DFT results

LiInW2O6 (space group Fm-3m) by DFT (LDA) => V/N 11.8 Å³/atom
tetragonal Zn$_{4}$TeSe$_{2}$O (space group P-42m) by MACE-MPA-0 (machine-learned potential) => V/N 21.3 Å³/atom
rock-salt BiLu (space group Fm-3m) by DFT-PBEsol => V/N 28.8 Å³/atom
cubic Li$_{12}$HgAg$_{3}$ (space group Pm-3m) by PW91 => V/N 16.5 Å³/atom
CdCO3 (space group Pnma) by DFT-PBE => V/N 12.4 Å³/atom [measured: CdCO3 (R-3c): volume 11.39 Å³/atom (diffraction)]
LiAlSe2 (space group Cm) by DFT-PBE => V/N 23.8 Å³/atom
monoclinic MoTi$_{3}$Hf$_{2}$N$_{6}$ (space group Cm) by DFT-PBEsol => V/N 10.1 Å³/atom
AlGaZnO4 (space group R3m) by MACE-MPA-0 (machine-learned potential) => V/N 10.7 Å³/atom